DFT results

* HgZn3S3Te in R3m, no. 160, under uniaxial strain of +1.6% in the [1-100] direction, other dimensions fixed: PBEsol calculated band gap Eg 0.0 eV
* B2NP in P-4m2, no. 115: PBEsol c13 126.2 GPa, c33 477.7 GPa, c44 238.9 GPa, Poisson's ratio νH in the Hill approximation 0.156, theoretical Vickers hardness (Hv, empirical model) 31.96 GPa, longitudinal acoustic velocity (polycrystalline average) 12.66 km s⁻¹
* SrCa2As2 in P-3m1: N12-SX calculated band gap Eg 2.2 eV
* alpha-rubidium azide in I4/mcm, no. 140: PET-OMat-S+D3(BJ) (machine-learned potential) cell volume per atom 19 Å³/atom
* iron(II) oxide in Cmcm, no. 63: r2SCAN (remark: doubtful: the run may have ended in a false, metastable or unconverged electronic or spin state) mean density of states in a window of roughly ±0.4 eV centred on EF 0.643 states/eV per atom, ω_max(Γ) of the simulation cell 501.7 cm^-1
* strontium disulfide in I4/mcm, no. 140, under 3 GPa: PBEsol+D3(BJ) cell volume per atom 21 Å³/atom
* AgGaGeSe4 in I-4, no. 82, uniaxially strained by +2.4% along [100]: evGW0@r²SCAN calculated minimum direct band gap 2.418 eV; vs expt.: unstrained Ag0.5Ga0.5Ge0.5Se2 (alloy, I-42d): band gap = 1.86 eV
* Ti2Sn2Te3SSe4 in P1, +2.4% shear strain between [010] and [001]: HSE06 (remark: without LO-TO splitting) maximum zone-center phonon frequency (no LO-TO splitting) 412 cm^-1
* Cd2HgZnSe4 in Cm, no. 8: r2SCAN lowest zone-center optical phonon frequency (negative if imaginary) 23.27 cm^-1
* Na2CdSnTe4 in I-4: r2SCAN calculated minimum direct band gap 1.563 eV
* Y2SiS in R-3m, no. 166: HSE06 mean density of states in a window of roughly ±0.2 eV centred on EF 0.183 states/eV per atom, Fermi-surface average of vF 5.555 10⁵ m/s, Voigt–Reuss–Hill shear modulus 46.33 GPa, VRH-averaged elastic modulus E 114.7 GPa, c11 122.4 GPa, c12 44.61 GPa
* Ag2CdSnSe3S in Pm, no. 6: PET-OMAD-S (machine-learned potential) K0 50 GPa